We ran rev-vdW-DF2 on cubic copper nitride (remark: not checked against measurements) and found that its formation energy is 0.26 eV per atom. In experiments on it, the formation enthalpy is 17.7 kcal/mol.
When hafnium nitride in Fm-3m is calculated with RPBE on r2SCAN geometries, the formation energy is -1.46 eV per atom. Experiment gives it a formation enthalpy of -369.4 kJ/mol (NaCl type).
We ran r2SCAN+rVV10//rev-vdW-DF2 on iridium monoboride in Cmcm (remark: not checked against measurements) and found that its formation energy is -0.23 eV per atom.
We ran PBEsol on r2SCAN geometries on molybdenum phosphide in P-6m2 and found that its formation energy is -0.76 eV per atom.
When Mo8P5 in Pm is calculated with rev-vdW-DF2 (remark: not checked against measurements), the formation energy (from solid Mo and black phosphorus) is -0.50 eV per atom.
When Pt5Al3 in Pbam is calculated with r2SCAN+rVV10//rev-vdW-DF2, the formation energy is -0.95 eV per atom. Experimentally, Pt5Al3 (Pbam) has a formation enthalpy of -704 kJ/mol, or -0.9121 eV/atom (quoted from the de Boer and Pretorius compilations).
We ran r2SCAN+rVV10//rev-vdW-DF2 on hexagonal Laves phase HfAl2 and found that its formation energy is -0.52 eV per atom.
When MnP-type iridium monosilicide in Pnma is calculated with optB88-vdW//rev-vdW-DF2 (remark: has imaginary modes), the formation energy is -0.60 eV per atom. When IrSi (Pnma) is measured, the formation enthalpy is -128 kJ/mol (298 K).